Calculated properties

[DFT-PBEsol] TiIrSi [Pnma], at 15 GPa: average DOS within approximately ±0.4 eV of the Fermi level = 0.608 states/eV per atom
[HSE06+D3(BJ)] 1T-Sc2CCl2: mean atomic volume = 17.4 Å3/atom
[hybrid DFT (HSE06)] CsCaI3 [Cmcm]: mean atomic volume = 45.6 Å3/atom
[DFT (r2SCAN)] SnSeO5 [C2/c]: mean atomic volume = 14.4 Å3/atom
[rVV10] C7Cl5N [Pc]: formation enthalpy = 0.03 eV atom⁻¹
[PET-MAD-S 1.6 (machine-learned potential)] CdLi5 [P-62m]: mean atomic volume = 18.5 Å3/atom
[DFT (LDA)] HfN [P6_3/mmc]: average DOS within approximately ±0.2 eV of the Fermi level = 0.265 states/eV per atom
[DFT-PBEsol] Ag5Ni3 [P2/m]: calculated E_gap = 0.00 eV
[N12] ZrMoCrN3 [Imm2]: formation enthalpy = -0.57 eV atom⁻¹
[DFT (r2SCAN)] Sc2InS [R3m], [0001]–[1-100] shear strain: +2.25%: mean nearest-neighbour distance = 2.666 angstrom, shortest center-to-vertex distance in the In coordination polyhedron = 3.075 angstrom, maximum first-shell bond length around indium = 3.157 angstrom
[DFT-PBEsol] VFe4AlSi2 [R3m], under uniaxial strain of -2.4% in the [0001] direction, other dimensions fixed: average DOS within approximately ±0.4 eV of the Fermi level = 0.478 states/eV per atom, ΔE vs. the undeformed cell = 9.318 meV per atom, uniaxial normal stress (compression negative) = -12.02 GPa
[DFT (r2SCAN)] Sr2ZnO3 [P-3m1]: me* = 0.36 m_0
[hybrid DFT (HSE06)] Ga4NP2Sb [Pmm2]: calculated E_gap = 0.00 eV
[SevenNet-l3i5 (machine-learned potential)] NaScO2 [R-3m]: mean atomic volume = 14.5 Å3/atom; vs lab value: volume = 11.77 Å³/atom (diffraction)
[DFT-PBEsol] MnNiZn4Cd2 [P4/mmm]: lattice parameter a = 5.502 angstrom, unit-cell edge length c = 3.857 angstrom, calculated density = 8.534 g cm⁻³, mean nearest-neighbour distance = 2.714 angstrom
[MACE-MPA-0 (machine-learned potential)] HfTi2B4 [Immm]: frequency of the lowest Γ-point optical mode (negative values denote imaginary frequencies) = 174.2 cm⁻¹
[mTASK] Ta2Co [I4/mcm], under uniaxial strain of +3% in the [110] direction, other dimensions fixed (remark: doubtful: the average over energy may be far from the value at the Fermi level itself, and can even change the other way): average DOS within approximately ±0.2 eV of the Fermi level = 0.818 states/eV per atom
[DFT-PBEsol] CrGaF6 [R-3], in the CrAlF6 lattice (remark: doubtful): ⟨d⟩ from the Ga site to its 6 NNs = 1.895 angstrom
[r2SCAN+rVV10] C12H20CoN2O12 [C2/m]: mean atomic volume = 8.9 Å3/atom; vs lab value: volume = 9.18 Å³/atom (293 K, diffraction)
[r2SCAN+SOC] Ni3Au2CuSn2 [Pm]: average DOS within approximately ±0.2 eV of the Fermi level = 0.528 states/eV per atom
[DFT (r2SCAN)] Y2Cu2Al [Cmmm]: mean atomic volume = 20.2 Å3/atom
[DFT (r2SCAN)] orthorhombic AgAlO2: maximum first-shell bond length around oxygen = 1.763 angstrom
[DFT-PBEsol] RuIrCu3Al5 [Cm]: calculated E_gap = 0.00 eV
[DFT-PBEsol] Mn4HgO5 [I4/m], nonmagnetic calculation: average DOS within approximately ±0.4 eV of the Fermi level = 1.534 states/eV per atom, energy referenced to the solution from a ferromagnetic initial guess = 1347 meV per Mn atom